formula, space group, theory, formation energy per atom [eV per atom], experiment
Y₈IrZn₂, No. 12, r2SCAN, -0.32, -
La₂NbPt₃Ge₄, No. 115, r2SCAN, -0.94, -
LiMn₃Ti₂O₁₀, No. 1, r²SCAN+U, -2.41, -
Rb2Mg3SnAs4, Cm, r²SCAN+rVV10, -0.69, -
MoRu₃, No. 59, r2SCAN, -0.04, -
Ca₃YIn₂, No. 26, r2SCAN, -0.47, -
KPbSnCl₅, No. 15, r²SCAN+rVV10, -1.51, -
Sr₃PtIn₃Ge₂, No. 189, r2SCAN, -0.71, -
CsLi2Cu2Br6, P-1, r²SCAN+rVV10, -1.17, -
FeCoSi, No. 189, r2SCAN, -0.28, -
beta-lithium vanadyl arsenate, -, r²SCAN+U, -2.08, -
La2IrPd3Ga4, P-4m2, r2SCAN, -0.86, -
Ba₂Zn₄In₃Ge, No. 115, r2SCAN, -0.37, -
Ca₂Cu₇Al₁₂, No. 147, r2SCAN, -0.25, -
KBi(SO₄)₂, No. 155, r2SCAN, -1.64, -
Ba₂Pt₄Ga₃Si, No. 115, r2SCAN, -0.86, -
Cr3Ni3Rh2, Immm, r2SCAN, -0.01, -
KCe(CO₃)₂, No. 15, r²SCAN+U, -2.39, -
Rb₂BaUTe₄, No. 10, r²SCAN+rVV10, -1.42, -
In3GaSn3, P-1, r2SCAN, 0.07, -
Ta₆MnGa, No. 200, r2SCAN, -0.10, -
Ta₄NiSi, No. 97, r2SCAN, -0.49, -
MgRhIrIn, No. 216, r2SCAN, -0.47, -
K₄CeY₃Se₈, No. 166, r²SCAN+rVV10, -2.05, -
Zr₅Al₃, No. 140, r2SCAN, -0.43, formation enthalpy -384 kJ/mol (Knudsen effusion)
La₂Ga₃Sn₃, No. 47, r2SCAN, -0.54, -
Zr₂Mo₃Ir, No. 194, r2SCAN, -0.36, -
BiGa₂CrO₆, No. 15, r²SCAN+U, -1.95, -
Mg₁₆TiAl₁₂, No. 217, r2SCAN, -0.03, -
Rh2PtCu, I-4m2, r2SCAN, -0.05, -
Y8Ge3TeSe4, R-3m, r²SCAN+rVV10, -1.72, -
La₃NiAl, No. 136, r2SCAN, -0.27, -